First-principles data

Crystal; Space group; Method; Remark; Result; experiment
Mo2Sb3O9(BO3); P1; HSE06; -; calculated minimum direct energy gap 3.16 eV; -
orthorhombic Cu2ZnSiO4; C222, No. 21; HSE06; -; "calculated minimum direct energy gap 2.73 eV; density 4.50 g/cc; E_hull (compound itself excluded from the hull) 62 meV atom⁻¹"; -
orthorhombic NaCuTiS3; Pnma, No. 62; HSE06; -; calculated minimum direct energy gap 0.95 eV; -
KGeIF2; P21/m; HSE06; -; calculated minimum direct energy gap 3.99 eV; -
ScAl(BO3)2; R-3; HSE06; -; calculated minimum direct energy gap 6.75 eV; -
rhombohedral BiAsF6; R3, No. 146; vdW-DF-cx; -; calculated minimum direct energy gap 5.35 eV; -
orthorhombic SbSI; Pnma, No. 62; HSE06+D3; -; "calculated minimum direct energy gap 2.32 eV; density 5.59 g/cc; E_hull (compound itself excluded from the hull) -47 meV atom⁻¹"; smallest direct gap 1.88 eV (paraelectric, along c, 298 K, E parallel to c, absorption edge), density 5.33 g/cm³ (308 K, X-ray)
orthorhombic SnGeSe2; Pmc2_1, No. 26; HSE06; -; calculated minimum direct energy gap 1.49 eV; -
hexagonal CaMn2As2; P6_3/mmc, No. 194; HSE06; -; calculated minimum direct energy gap 1.86 eV; -
monoclinic BiBrF2; C2/m, No. 12; optB86b-vdW; -; calculated minimum direct energy gap 2.31 eV; -
orthorhombic BaNdGaO4; P2_12_12_1, No. 19; HSE06; 4f levels left out; calculated minimum direct energy gap 5.49 eV; -
triclinic Na2Ca(CO3)2; P1, No. 1; r2SCAN; -; calculated minimum direct energy gap 5.01 eV; -
tetragonal LiMnSb; P4/nmm, No. 129; HSE06; -; calculated minimum direct energy gap 1.85 eV; -
CaBr2; R-3m; HSE06; -; calculated minimum direct energy gap 5.85 eV; -
cubic CCl4; P-43m, No. 215; HSE06; -; calculated minimum direct energy gap 5.32 eV; -
KClO3 phase II; -; HSE06; -; calculated minimum direct energy gap 6.75 eV; KClO3 (P21/m): band gap 8.0 eV (reflection and photoemission yield spectra)
monoclinic AlBS3; Cc, No. 9; HSE06; -; calculated minimum direct energy gap 3.24 eV; -
orthorhombic NaTiON; Pmmn, No. 59; HSE06; -; calculated minimum direct energy gap 1.49 eV; -
orthorhombic RbLi2Br3; Immm, No. 71; HSE06; -; calculated minimum direct energy gap 5.51 eV; -
monoclinic NO3Cl; P2_1/m, No. 11; vdW-DF3-opt2; -; calculated minimum direct energy gap 2.76 eV; -
tetragonal Li3VS4; I-42m, No. 121; HSE06; -; calculated minimum direct energy gap 2.80 eV; -
pyrargyrite (Ag3SbS3); -; HSE06; -; calculated minimum direct energy gap 2.32 eV; -
CaCrO4; I41/amd; r²SCAN+rVV10; -; calculated minimum direct energy gap 2.57 eV; -
cubic MgAgSb; F-43m, No. 216; r2SCAN; -; calculated minimum direct energy gap 0.70 eV; -
tetragonal KLiAl2Te4; I-4, No. 82; HSE06; -; "calculated minimum direct energy gap 2.86 eV; calculated band gap in the presence of spin-orbit coupling 2.64 eV"; -
monoclinic Rb2Ti6O13; C2/m, No. 12; HSE06; -; "calculated minimum direct energy gap 4.68 eV; density 3.39 g/cc; E_hull (compound itself excluded from the hull) 15 meV atom⁻¹"; -
tetragonal Na2TlAgBr4; P4/mmm, No. 123; HSE06; -; calculated minimum direct energy gap 2.38 eV; -
tetragonal SrGaH5; P4/nmm, No. 129; HSE06; -; calculated minimum direct energy gap 1.80 eV; -
BaPTe3; P21/c; HSE06; -; "calculated minimum direct energy gap 1.92 eV; calculated band gap in the presence of spin-orbit coupling 1.72 eV"; -
rhombohedral HgAsO3; R3, No. 146; r2SCAN; -; calculated minimum direct energy gap 2.42 eV; -
monoclinic Li2LuSbS4; C2, No. 5; HSE06; -; "calculated minimum direct energy gap 1.24 eV; density 4.50 g/cc; E_hull (compound itself excluded from the hull) 22 meV atom⁻¹"; -
orthorhombic Al2O3; Pbcn, No. 60; r2SCAN; -; calculated minimum direct energy gap 6.57 eV; Al2O3 (sapphire, R-3c): band gap 9.0 eV (300 K)